Computed values

## LaTiClF6 (P2_1/m, #11)
r²SCAN results
ρ: 3.83 g/cm3
E_compound − E_competing phases: -20 meV per atom
E_coh per atom: 5.50 eV per atom

## strontium orthostannate (P4_2/ncm, #138)
HSE results
computed E_gap: 4.64 eV
measured: Sr2SnO4 (Cmce): optical gap 4.6 eV (roughly, at an unstated temperature, by optical absorption)

## AgCoP2S6 (C2, #5)
HSE results
computed smallest direct gap: 1.49 eV

## Li2CuSbSe4 (I-42m, #121)
GGA-PBEsol results
G-modulus: 13 GPa
Young's modulus: 35 GPa

## MoPt2 (Immm, #71)
r2SCAN with the RPA's correction results
average vacancy-set energy with RPA correction: 2.27 eV

## YBeAlO4 (Pnma, #62), Cu(i)
r2SCAN, against HSE06's band edges results
depth of the donor charge transition level from the CBM: 1.39 eV
acceptor level above the VBM: 5.22 eV
depth of the defect's deepest level from the nearer band edge: 2.03 eV

## AgMgAuHfO4 (Pmma, #51)
HSE results
computed smallest direct gap: 3.07 eV
computed SOC-corrected band gap: 2.49 eV

## orthorhombic gadolinium molybdate
r²SCAN results
incompressibility: 43 GPa

## BeInAl2AsSe4 (P1)
r²SCAN results
cell volume per atom: 24.0 Å³ per atom

## Ca2Hf7O16 (R-3)
r²SCAN results
net spin moment: 0.00 μB/atom

## MgTi3N4 (Cmmm, #65)
r²SCAN results
cell volume per atom: 9.5 Å³ per atom

## Pt3CuAg2(01-11) (P-3m1, #164)
r2SCAN+rVV10 results
surface energy σ: 1.89 J/m^2

## W3N4 (R-3m, #166)
r2SCAN+rVV10 results
cell volume per atom: 10.8 Å³ per atom
measured: W3N4 (Pm-3m): volume 10.01 Å³/atom (diffraction)

## MgIrSi (Pnma, #62), V(Mg)[0], Mg-rich
r²SCAN results
formation energy: 1.92 eV

## Nb2Mn2FeAl (Cmcm, #63)
r²SCAN results
ρ: 7.41 g/cm3
E_compound − E_competing phases: 23 meV per atom
E_coh per atom: 4.77 eV per atom
density of states at the Fermi level: 0.76 per eV per atom

## In4Ga2O9 (C2/m)
HSE results
computed smallest direct gap: 3.01 eV
computed SOC-corrected band gap: 3.02 eV
ρ: 6.38 g/cm3
E_compound − E_competing phases: 37 meV per atom

## Li3In17N18 (Pm, #6)
r²SCAN results
cell volume per atom: 14.8 Å³ per atom

## NaCaVO4 (Cmcm, #63)
derived from HSE06, and from the study of self-trapping (r2SCAN, with the carrier's self-interaction removed) results
computed bandgap minus the depth of the self-trapped hole (STH) level: 3.54 eV

## HgZn2Si3As6 (C2, #5)
r²SCAN results
shallow-donor binding energy in the hydrogenic effective-mass approximation: 5.0 meV
hydrogenic donor radius: 98.1 Å
ε_static (point-charge screening): 14.8

## Ru11HIO47 (P1, #1)
optB86b-vdW results
ρ: 3.57 g/cm3
E_compound − E_competing phases: 31 meV per atom

## Cs8Pb7HgBr24(01-1) (P-1, #2)
r2SCAN+rVV10 results
surface energy σ: 0.23 J/m^2

## Ti11RuO24 (C222, #21)
r2SCAN+U results
ρ: 4.05 g/cm3
E_compound − E_competing phases: 33 meV per atom

## VF4 (C2/c)
r2SCAN+U+rVV10 results
maximum local magnetic moment: 0.75 μB
μ_0M_s: 0.00 T
energy by which FM order is favored over the best competing order: -9 meV per magnetic atom

## Li5CoN3 (C2221)
r²SCAN results
cell volume per atom: 8.9 Å³ per atom